Simulation summary

crystal  space group  system  observed  method  elastic shear modulus [GPa]  elastic modulus [GPa]
tetragonal PtCuZn  I4mm  -  -  r²SCAN  58  157
trigonal Tl<sub>2</sub>TiF<sub>6</sub>  P-3m1  -  -  r²SCAN  11  30
monoclinic FeNiSi<sub>2</sub>  P2<sub>1</sub>  spin-restricted  -  r²SCAN  128  324
hexagonal chromium diboride (CrB<sub>2</sub>)  P6<sub>3</sub>/mmc  -  CrB2 (P6/mmm): shear modulus = 175 GPa (single crystal, 300 K, rectangular parallelepiped resonance), Young's modulus = 540 GPa  GGA-PBE  237  557
tetragonal LaGdBi  I4/mmm  -  -  r²SCAN  26  66
LiCa2AlSi2  Pmc21  -  -  r²SCAN  44.3  104
Mn2TiGa  Fm-3m  -  -  r²SCAN  56  138
Ni2Sc3B2N3  I4/mmm  -  -  r²SCAN  125  314
hexagonal Eu<sub>2</sub>Pd<sub>6</sub>P<sub>3</sub>  P-62m  -  -  r2SCAN+rVV10  49  130
rhombohedral KNbV<sub>2</sub>O<sub>8</sub>  R-3  spin-restricted  -  r²SCAN  21  46
tetragonal YCo<sub>2</sub>B<sub>2</sub>  I4/mmm  -  -  GGA-PBE  107.7  259
tetragonal aluminum orthoarsenate (AlAsO<sub>4</sub>)  I4<sub>1</sub>md  -  -  GGA-PBE  129.8  319